Calculated properties

compound & space group & case & theory & remark & calculated energy band gap [eV] & lab value \\
\hline
TiO$_2$-II & - & uniaxially strained by +1% along [001] & hybrid DFT (HSE06) & - & 4.2 & TiO2 (Pbcn): band gap = 3.18 eV (powder, nanostructure, valence-loss EELS and UV-VIS diffuse reflectance) \\
SnMgO$_2$ (tin magnesium oxide) & P4/nmm & - & HSE06@PBE & - & 2.8 & - \\
NbP (niobium phosphide) & I4$_1$md & uniaxially strained by -2% along [110] & hybrid DFT (HSE06) & doubtful: the step to a band edge, which was taken from another method's bands, may not hold here & 0.0 & unstrained NbP (non-centrosymmetric tetragonal, I41md): band gap = 0 eV (metallic, no gap) \\
NbPt$_2$S$_2$Te$_4$ & P3m1 & - & DFT (r2SCAN) & - & 0.0 & - \\
KLiNb$_2$O$_6$ (potassium lithium niobium oxide) & C2 & (001) in-plane biaxial strain of +1.6% & HSE06@PBE & - & 5.4 & - \\
LaYAl2O6 & I-42m & at 4.5 GPa & SCAN & - & 4.2 & - \\
CdBiO$_2$Cl & Cmcm & - & PBE0@PBE & - & 3.8 & - \\
YLuO$_3$ (yttrium lutetium oxide) & P3m1 & (0001) in-plane biaxial strain of -1.5% & HSE06@PBE & - & 5.9 & - \\
InGa2AlP4 & Amm2 & -2% biaxial strain in the (100) plane & HSE06@PBE & - & 1.9 & - \\
La2NiSiO6 & P-1 & - & HSEsol & - & 4.8 & - \\
CoCl$_2$ (cobalt chloride) & - & freestanding sheet, in-plane ε$_{xx}$ = ε$_{yy}$ = +1.2% & hybrid DFT (HSE06) & - & 4.2 & - \\
Sr$_2$AlNbO$_6$ (strontium aluminum niobium oxide) & P4/mmm & - & optB88-vdW & - & 0.3 & - \\